DFT results

1. spinel CdGa2O4 (space group Fd-3m, cubic): LDA theoretical band gap 1.7 eV [experiment: band gap = 3.5 eV (powder, diffuse reflectance)]
2. CuGa3As2Te2 (space group P-4m2): HSE06 theoretical band gap 1.0 eV
3. Fe2CrCSn (space group P4/mmm), +1.5% uniaxial strain along [001]: mBEEF net moment 1.3 μB per atom
4. GeSn9 (space group R3m): GFN1-xTB (tight binding) volume 33 Å³ per atom
5. Ca4Fe (space group Pm-3m, cubic): PBEsol lowest optical phonon at the zone centre (negative if imaginary) 52.73 cm⁻¹
6. TlCdFCl2 (space group P21/m, monoclinic): rVV10 (remark: without LO-TO splitting) top optical phonon 337 cm⁻¹
7. CuPt-type InAlP2, -1% uniaxial strain along [0001]: MACE-MPA-0 (machine-learned potential) energy relative to the unstrained cell 0.974 meV/atom, uniaxial stress, positive in tension -1.323 GPa
8. ZnCd4Se5 (space group I-4, tetragonal): r2SCAN theoretical band gap 1.2 eV
9. thortveitite-type In2Si2O7, +2% uniaxial strain along [001], other dimensions held: DD-PBE0 theoretical smallest direct gap 6.043 eV
10. K2MoCl4Br2 (space group I4/mmm, tetragonal): HISS largest spin moment on one atom 1.548 μB
11. CdI2 (space group R-3m): rVV10 volume 37 Å³ per atom [experiment: CdI2 (P3m1): volume = 35.45 Å³/atom (diffraction)]
12. Cs2RbIrH6 (space group Fm-3m): r2SCAN+D3(BJ)-ATM mean electron mass 0.75 electron masses